Calculations on orthorhombic Al2H8KTl in Cmmm, orthorhombic with RPBE (remark: doubtful) yield a harmonic average of the effective mass of holes over crystal directions of 0.711 m_e.

With DFT-LDA, we obtain for Os2CdZn4Ga in R-3m an average DOS within approximately ±0.2 eV of the Fermi level of 0.355 states/eV per atom.

Calculations on rhombohedral InP3 in R-3m, rhombohedral with r²SCAN yield a mean atomic volume of 20 Å3/atom. In experiments on InP3 (R-3m), the volume is 19.79 Å³/atom (diffraction).

With HSEsol, we obtain for PbFCl-type BaFI ([110] axis strained uniaxially by -1.5%) a calculated Eg of 5.0 eV.

With GGA-PBEsol, we obtain for monoclinic GeNi3PdSi3 in Pm, monoclinic (-1.5% equibiaxial strain in (100)) a mean atomic volume of 13 Å3/atom.

With GGA-PBE, we obtain for hexagonal Co3GeSi2Ti3 in P-6, hexagonal ([1-100] axis strained uniaxially by -2.4%) an average DOS within approximately ±0.2 eV of the Fermi level of 0.673 states/eV per atom.

With GGA-PBE, we obtain for monoclinic CFe17Y2 in C2/m, monoclinic a net magnetic moment μ of 1.9 μB per atom.

With GGA-PBEsol, we obtain for triclinic Se5Te4 in P1, triclinic (-1.5% equibiaxial strain in (100)) a strain energy Es of 2.506 meV atom⁻¹ and an average in-plane stress (tensile positive) of -0.951 GPa.

With r²SCAN, we obtain for B2 AgSc in Pm-3m, cubic a bulk elastic modulus of 89 GPa.

With CHGNet 0.3.0 (machine-learned potential), we obtain for trigonal AlGa2N3 in P3m1, trigonal ([11-20] axis strained uniaxially by -1.5%) a mean atomic volume of 11 Å3/atom.

Calculations on Ta3NbC4 in Cmmm with r²SCAN yield an average DOS within approximately ±0.2 eV of the Fermi level of 0.312 states/eV per atom.

Calculations on tetragonal KLiTe in P4/nmm, tetragonal (+1.5% equibiaxial strain in (001)) with GGA-PBEsol yield a strain energy Es of 1.376 meV atom⁻¹ and an average in-plane stress (tensile positive) of 0.530 GPa.

With MACE-MPA-0 (machine-learned potential), we obtain for L21 MnNi2Sb a Hill shear modulus of 27.04 GPa, an E_VRH of 75.94 GPa, an elastic tensor component C11 of 140.6 GPa, an elastic tensor component C12 of 128.1 GPa, an elastic tensor component C44 of 63.38 GPa and a ν_VRH of 0.404.

Calculations on CsCl-type AuZn with DFT-LDA yield an elastic tensor component C44 of 59.44 GPa and a ν_VRH of 0.419. When it is measured, the C44 is 54.52 GPa (single crystal, ultrasonic pulse echo).

Calculations on rhombohedral Ga2InO6Sc in R3, rhombohedral with GGA-PBE yield a mean atomic volume of 11 Å3/atom.

Calculations on SiGe in R-3m with PET-OMat-S (machine-learned potential) yield a softest optical mode frequency at q = 0 (negative if unstable) of 76.19 1/cm.

Calculations on MgZnO2 in R3m with HSE06@PBE yield a calculated lowest direct bandgap of 3.473 eV. Measurements on MgZnO2 (alloy, P63mc) find a band gap of 4.5 eV (film).

Calculations on monoclinic AlCrHf in Pm, monoclinic with GGA-PBE yield an E_f of -0.2 eV atom⁻¹.

Calculations on trigonal C2FSc3 in P-3m1, trigonal with SevenNet-0 (machine-learned potential) yield a softest optical mode frequency at q = 0 (negative if unstable) of -89.36 1/cm.

Calculations on orthorhombic CdO5Sn2 in Cmcm, orthorhombic with MACE-MPA-0 (machine-learned potential) yield a mean atomic volume of 15 Å3/atom.

Calculations on GdPd3 in Pm-3m (+1.6% biaxial strain in the (110) plane) with MACE-MPA-0 (machine-learned potential) yield a strain energy Es of 5.682 meV atom⁻¹ and an average in-plane stress (tensile positive) of 3.128 GPa.

Calculations on monoclinic ordered ZnS0.25Se0.375Te0.375 in Pm, monoclinic with GGA-PBE yield a harmonic average of the effective mass of holes over crystal directions of 0.255 m_e.

With GGA-PBEsol, we obtain for tetragonal Co6MnPt in P4/mmm, tetragonal ([110] axis strained uniaxially by +1%) (remark: doubtful) a mean atomic volume of 11 Å3/atom.

With PET-OMat-S (machine-learned potential), we obtain for orthorhombic CoRu7 in Pmmm, orthorhombic a softest optical mode frequency at q = 0 (negative if unstable) of 83.68 1/cm.